| compound | symmetry | case | method | remark | vacuum work function [eV] | experiment |
|---|---|---|---|---|---|---|
| B31 NiSi | - | (001)-oriented surface, 5.6 Å thick | PBE | - | 4.3 | NiSi (Pnma): work function 4.82 eV |
| WTe2 | Pmn21, orthorhombic | sheet, 2-layer stack | LDA | doubtful: the result may have an error that comes from the set-up or the analysis | 4.7 | WTe2 (Pmn21): work function 4.9 eV ((001) face, laser ARPES) |